Simulation summary

With r2SCAN+rVV10, we obtain for orthorhombic Ir₂AgRh₃Ni₂Al₈ (Amm2) (remark: doubtful: it includes the strain energy of another functional's geometry) a formation energy of -0.83 eV per atom.
As measured, Ca2MgSi2O7 (P-421m) has a C11 of 175 GPa (295 K, piezoelectric resonance) and a C13 of 66 GPa (295 K, piezoelectric resonance). Calculations on melilite-type dicalcium magnesium disilicate with r2SCAN yield a shear modulus (Hill average) of 42.09 GPa, a Young's modulus (Hill average) of 110.6 GPa, an elastic constant C11 of 161.8 GPa, an elastic constant C12 of 88.25 GPa and an elastic constant C13 of 56.20 GPa.
With r2SCAN+rVV10, we obtain for orthorhombic Si₃N (Cmmm) (3 GPa) a longest distance from N to its first shell of neighbours of 1.117 Å and a change in volume of -25.34 %.
Calculations on Sc5IrIn4 (P4/mmm) (+1% biaxial strain in the (001) plane) with MACE-MPA-0 (machine-learned potential) yield a volume of 21.6 Å³ per atom.